- rocksalt RbH: LDA one-third of the trace of the high-frequency dielectric tensor 3.053, orientationally averaged refractive index in the long-wavelength limit 1.747, birefringence Δn (n_e − n_o) 0.000
- Li2Ga (space group No. 63), +1% biaxial strain parallel to (010): PBEsol volume 15.5 Å^3/atom [observed: unstrained Li2Ga (Cmcm): volume 15.83 Å³/atom (diffraction)]